Simulation summary

## Hg5Bi2 in R-3m
r2SCAN+rVV10 results
volume: 26.3 Å³/atom

## GeOF2 in Pna21
HSE06 results
calculated least direct gap: 6.71 eV
density: 3.01 g/cm³
energy above competing phases: -1 meV/atom

## CuAsS in Imm2
r2SCAN+rVV10 results
volume: 19.0 Å³/atom
observed: CuAsS (Pnma): volume 19.35 Å³/atom (298 K, diffraction)

## ordered Nb3Sn0.25Ge0.75 in P-1
r2SCAN results
formation energy: -0.27 eV/atom

## BeF2 in P42/nmc, temperature: 300
r2SCAN+rVV10 results
lattice thermal conductivity along c at 300 K by the Boltzmann equation in r2SCAN: 0.67 W/(m K)

## Ag3Sc2V3O12 in Ia-3d, temperature: 300
r2SCAN results
lattice thermal conductivity along c at 300 K by the Boltzmann equation in r2SCAN: 1.18 W/(m K)

## CaHf3S6 in I41/amd
r2SCAN+rVV10 results
formation energy: -1.88 eV/atom

## NiP2 in Pnnm
r2SCAN results
density: 4.87 g/cm³
energy above competing phases: -57 meV/atom
cohesive energy: 4.24 eV/atom
states at Fermi level: 0.19 per eV per atom
observed: NiP2 (C2/c): density 4.576 g/cm³ (x-ray)